Simulation summary

With DFT (r2SCAN), we obtain for Sb substituting for Ag in Ag2HgSnSe4 (space group Pmn21) (1 in 8) a theoretical widest gap near the Fermi level of 0.516 eV and a theoretical gap between filled and empty levels of 0.516 eV.
With HLE16, we obtain for a vanadium dopant on a Zr site in monoclinic O2Zr (1 in 8) (remark: doubtful) a theoretical widest gap near the Fermi level of 1.153 eV. In the lab, undoped O2Zr (P21/c) shows a band gap of 5.5 eV.